rutile-type ruthenium oxide; GFN1-xTB (tight binding); shear modulus (Hill average) 69.40 GPa; Young's modulus (Hill average) 183.5 GPa; elastic constant C11 226.5 GPa; elastic constant C12 148.9 GPa; elastic constant C13 119.4 GPa; elastic constant C33 330.8 GPa
Sn6GaAlZr10 in P-31m; DFT-LDA (remark: doubtful: it includes the strain energy of another functional's geometry); formation energy -0.71 eV/atom
germanium monoselenide in F-43m; DFT-LDA; volume 29.2 Å³/atom [observed: GeSe (Pnma): volume = 22.57 Å³/atom (diffraction)]
Al2Ge2O7 in C2/c; r²SCAN; calculated band gap 4.08 eV
AgLi2Sb in Cmcm, +2.4% equibiaxial strain in (001), other strain components zero; r²SCAN; energy relative to the unstrained cell 4.779 meV/atom; mean in-plane stress, positive in tension 1.460 GPa
Sc3GaSeTe5, ultrathin sheet; DFT-LDA; work function 5.13 eV
Sn6S in P-31c, biaxial ε_∥ = -0.5%, (0001) plane; rev-vdW-DF2; strain normal to the (0001) plane 0.395 %
PdCuAuSn in F-43m, at 5 GPa; MS2; density of states within about 0.2 eV of the Fermi level 0.316 states/eV per atom; mean Fermi velocity 10.64 10⁵ m/s